Simulation summary

formula  symmetry  system  method  remark  result  experiment
niobium tungsten molybdenum selenide (NbWMo₂Se₈)  Pmm2, #25  +0.8% isotropic strain within the (010) plane  GFN1-xTB (tight binding)  -  density of states within about 0.4 eV of the Fermi energy 0.308 states/eV per atom; strain energy 1.224 meV atom⁻¹; mean in-plane stress σ_∥ (positive = tensile) 1.203 GPa  -
W₄SSe₇  P3m1, #156  -  rev-vdW-DF2  -  hole eff. mass (directional harmonic avg.) 1.066 m_e  -
magnesium zinc sulfide (Mg₂Zn₃S₅)  R3m, #160  -1.5% isotropic strain within the (0001) plane  DFT (PBEsol)  -  theoretical band-gap energy 2.3 eV  -
HfNbC2  P4/mmm  -  PET-OMat-S (machine-learned potential)  without LO-TO splitting  ω_max(Γ) 599 1/cm  -
lead zinc telluride (PbZnTe₂)  P3m1, #156  -  SevenNet-l3i5 (machine-learned potential)  -  elastic tensor component C11 42.07 GPa; elastic tensor component C12 20.14 GPa; elastic tensor component C13 19.25 GPa; elastic tensor component C33 54.08 GPa; elastic tensor component C44 -0.20 GPa  -
TaSiGe₂  P4̄m2, #115  -  r2SCAN meta-GGA  doubtful  density of states within about 0.4 eV of the Fermi energy 0.613 states/eV per atom  -
BiSbBr₆  -  freestanding sheet  DFT-LDA  -  VBM depth below vacuum 7.0 eV  -
CrMnPGe  Cm, #8  [100] axis strained uniaxially by -1%  DFT (PBEsol)  doubtful  atomic volume 12 Å3/atom  -
K2GeF6  P-3m1  +1.5% uniaxial strain along [0001], other dimensions held  DFT (PBEsol)  -  strain energy -0.033 meV atom⁻¹; longitudinal stress in uniaxial tension (+) or compression (−) 0.646 GPa  -
VTe2  -  sheet  WC  -  spin polarisation in the vicinity of the Fermi level -20.23 %  -
rutile germania  -  +1% isotropic strain within the (100) plane  rigid-ion Morse (force field)  -  atomic volume 10 Å3/atom  unstrained GeO2 (P42/mnm): volume 9.23 Å³/atom (diffraction)
indium aluminum arsenide (In₂AlAs₃)  P3m1, #156  -  DFT (PBEsol)  -  bulk modulus 61 GPa  -
indium aluminum nitride (InAlN₂)  P3m1, #156  [0001] axis strained uniaxially by +1%  DFT (PBE)  -  strain energy 1.111 meV atom⁻¹; longitudinal stress in uniaxial tension (+) or compression (−) 2.646 GPa  -
TaNb₃As₂P₂  Pmm2, #25  -  WC  doubtful: it includes the strain energy of another functional's geometry  ΔE_f -0.9 eV atom⁻¹  -
bismuth telluride (BiTe₂)  C2/m, #12  -  r2SCAN+D3(BJ)  -  calculated density 7.323 g/cm³; average nearest-neighbor distance 2.869 Å; lattice parameter a 18.34 Å; b-axis length 4.426 Å; lattice constant c 13.21 Å; β (conventional cell) 128.2 °  -
YAlO3  Imma  +1.5% uniaxial strain along [001], other dimensions held  DFT (PBE)  -  theoretical band-gap energy 4.3 eV  -
rubidium potassium manganese fluoride (RbK₂Mn₂F₇)  I4/mmm, #139  +1.5% (001) biaxial strain, out-of-plane dimension fixed  PBE0  not the ground state  magnetization M 0.8 μB/atom  -
FeGe2SeTe2  P3m1  -  DFT (PBEsol)  not the ground state  density of states within about 0.2 eV of the Fermi energy 0.950 states/eV per atom; spin polarisation in the vicinity of the Fermi level -61.23 %; largest atomic spin magnetic moment 2.848 μB  -
potassium magnesium scandium nitride (KMgScN₂)  P4̄m2, #115  [001] axis strained uniaxially by +0.8%  AM05  -  theoretical band-gap energy 1.6 eV  -
HfMoN2  P-6m2  +2% biaxial strain in the (0001) plane  DFT (PBE)  without LO-TO splitting  ω_max(Γ) 511 1/cm  -
SnTe (tin(II) telluride)  Cmcm, #63  -  DFT-LDA  doubtful  density of states within about 0.2 eV of the Fermi energy 0.030 states/eV per atom  -
MgCdSn2O6  R3  -  DFT (PBE)  -  hole eff. mass (directional harmonic avg.) 2.356 m_e  -
MoSTe  R3m, #160  -  DFT-LDA  doubtful: it includes the strain energy of another functional's geometry  ΔE_f -0.7 eV atom⁻¹  -
Y3FeO6  Cmc21  -  PBE+U  -  lattice parameter a 8.895 Å; b-axis length 11.16 Å; lattice constant c 5.470 Å  -
Ag3MnI6O18  P-1  -  PBE+U  -  magnetization M 0.1 μB/atom  -
SnO₂ (stannic oxide)  P3₂21, #154  -  GW (G₀W₀@PBEsol)  -  theoretical smallest direct gap 3.393 eV  SnO2 (P42/mnm): band gap 3.6 eV (bulk)
SnSi7C8  R3m  +1.2% shear strain between [0001] and [1-100]  SevenNet-0+D3(BJ) (machine-learned potential)  -  strain energy 0.482 meV atom⁻¹; τ 1.174 GPa  -
titanium aluminum oxide (TiAlO₃)  R32, #155  -  DFT (PBEsol)  -  theoretical band-gap energy 0.0 eV  -
GeSb₂SeTe₃  Imm2, #44  -  r2SCAN meta-GGA  -  ΔE_f -0.1 eV atom⁻¹  -
zirconium titanium silicide (ZrTiSi₂)  Pmm2, #25  external pressure of 15 GPa  DFT (PBE)  -  change in cell volume -10.02 %  -
Co  Im-3m  -  r2SCAN meta-GGA  doubtful: it includes the strain energy of another functional's geometry  E − E_hcp -43.78 meV atom⁻¹  -
Ga₂B₂N₃Sb  Amm2, #38  -  DFT (PBE)  -  atomic volume 23 Å3/atom  -